First-principles data

We ran GGA-PBEsol on YInV$_2$O$_8$ (space group I$\bar{4}$, #82) and found that its lowest optical phonon at the zone centre (negative if imaginary) is 130.7 cm⁻¹, its mean electronic relative permittivity is 5.523, its long-wavelength refractive index (mean over directions) is 2.350 and its birefringence (extraordinary less ordinary index) is -0.121.

We ran PET-OMAD-S+D3(BJ) (machine-learned potential) on MgGa$_4$As$_4$Se (space group R3m, #160) and found that its lowest optical phonon at the zone centre (negative if imaginary) is 30.82 cm⁻¹.

When TaNb$_5$Fe$_2$ (space group I4/mmm, #139) is calculated with GGA-PBEsol, the lowest optical phonon at the zone centre (negative if imaginary) is 128.5 cm⁻¹.

We ran SevenNet-0 (machine-learned potential) on Y$_2$Sc$_6$C (space group Fm$\bar{3}$m, #225) and found that its lowest optical phonon at the zone centre (negative if imaginary) is 75.57 cm⁻¹.

When GaTaO$_4$ (space group Cmmm, #65) is calculated with optB88-vdW, the lowest optical phonon at the zone centre (negative if imaginary) is 93.30 cm⁻¹.

When CuBC$_4$N$_4$ (space group P$\bar{4}$3m, #215) (biaxial ε$_∥$ = -0.8%, (001) plane) is calculated with r2SCAN meta-GGA, the lowest optical phonon at the zone centre (negative if imaginary) is 80.88 cm⁻¹, the mean electronic relative permittivity is 3.126, the long-wavelength refractive index (mean over directions) is 1.768 and the birefringence (extraordinary less ordinary index) is 0.016.

When Si$_3$N (space group P6$_3$22, #182) is calculated with HSE06 hybrid DFT, the lowest optical phonon at the zone centre (negative if imaginary) is -531.3 cm⁻¹.

We ran WC on Be$_3$ZnTe$_4$ (space group P$\bar{4}$3m, #215) and found that its lowest optical phonon at the zone centre (negative if imaginary) is 75.01 cm⁻¹.

We ran r2SCAN meta-GGA on beta1-Cu$_3$Al (ε_[111] = +1.5%, uniaxial) and found that its lowest optical phonon at the zone centre (negative if imaginary) is 152.4 cm⁻¹.

When TaTi$_2$SiC$_4$ (space group P3m1, #156) is calculated with MACE-MPA-0 (machine-learned potential), the lowest optical phonon at the zone centre (negative if imaginary) is 74.43 cm⁻¹.

We ran GGA-PBEsol on Ti2WB6 (space group R-3m) and found that its lowest optical phonon at the zone centre (negative if imaginary) is 216.3 cm⁻¹.

When CdZn$_2$O$_3$ (space group P3m1, #156) is calculated with GGA-PBEsol, the lowest optical phonon at the zone centre (negative if imaginary) is 29.03 cm⁻¹, the mean lattice thermal conductivity at 300 K is 9.231 W/(m K), the lattice thermal conductivity across the c axis at 300 K is 11.88 W/(m K) and the mean lattice thermal conductivity at 300 K with a single isotope of each element is 9.694 W/(m K).

We ran r2SCAN meta-GGA on GdSeF (space group P4/nmm, #129) (using the GdSF cell parameters) and found that its lowest optical phonon at the zone centre (negative if imaginary) is 92.85 cm⁻¹.

When Sn$_3$S$_2$Se$_4$ (space group P3m1, #156) (+1% strain along [0001], no Poisson relaxation) is calculated with rVV10, the lowest optical phonon at the zone centre (negative if imaginary) is 20.09 cm⁻¹.

When Ti$_4$ZrRh (space group P4/mmm, #123) is calculated with PET-OMat-S (machine-learned potential), the lowest optical phonon at the zone centre (negative if imaginary) is 82.37 cm⁻¹.

We ran PET-OMat-S (machine-learned potential) on Mg$_2$PdAl (space group P6$_3$/mmc, #194) and found that its lowest optical phonon at the zone centre (negative if imaginary) is 84.39 cm⁻¹.

When Lu$_2$S$_2$Te (space group P$\bar{3}$m1, #164) is calculated with r2SCAN meta-GGA, the lowest optical phonon at the zone centre (negative if imaginary) is 70.52 cm⁻¹, the mean lattice thermal conductivity at 300 K is 1.986 W/(m K), the lattice thermal conductivity across the c axis at 300 K is 1.962 W/(m K) and the mean lattice thermal conductivity at 300 K with a single isotope of each element is 1.998 W/(m K).

We ran r2SCAN meta-GGA on CrB-type TaB and found that its lowest optical phonon at the zone centre (negative if imaginary) is 170.0 cm⁻¹.

When Zn5S3SeTe (space group Imm2) is calculated with PET-OMAD-S (machine-learned potential), the lowest optical phonon at the zone centre (negative if imaginary) is 47.90 cm⁻¹, the mean lattice thermal conductivity at 300 K is 11.10 W/(m K) and the mean lattice thermal conductivity at 300 K with a single isotope of each element is 11.56 W/(m K).

We ran HSE06 hybrid DFT on WTiCN (space group R3m, #160) (P = 7.5 GPa) and found that its lowest optical phonon at the zone centre (negative if imaginary) is 191.8 cm⁻¹.

When TiTa$_4$ (space group R$\bar{3}$m, #166) is calculated with GGA-PBEsol, the lowest optical phonon at the zone centre (negative if imaginary) is 93.37 cm⁻¹, the resistivity from phonons at 300 K (in the basal plane) is 40.28 μΩ cm, the resistivity from phonons at 300 K (along c) is 37.76 μΩ cm, the electron-phonon coupling constant λ is 1.418 and the electrons' mean free path at 300 K is 1.638 nm.

We ran r2SCAN meta-GGA on ZrCoBi (space group F-43m) (+1% uniaxial strain along [110]) and found that its lowest optical phonon at the zone centre (negative if imaginary) is 173.7 cm⁻¹, its mean lattice thermal conductivity at 300 K is 16.97 W/(m K) and its mean lattice thermal conductivity at 300 K with a single isotope of each element is 17.33 W/(m K). Experiment gives unstrained ZrCoBi (F-43m) a thermal conductivity of 16.2 W/(m K) (polycrystal, 98.1% dense, 295 K, less the electrons' part, laser flash).

We ran SevenNet-0 (machine-learned potential) on YIn$_2$GaN$_4$ (space group Pm, #6) and found that its lowest optical phonon at the zone centre (negative if imaginary) is 78.77 cm⁻¹.

We ran r2SCAN meta-GGA on Ru$_3$Pt$_2$Ni (space group P4/mmm, #123) (biaxial ε$_∥$ = +1.5%, (100) plane) and found that its lowest optical phonon at the zone centre (negative if imaginary) is 82.57 cm⁻¹.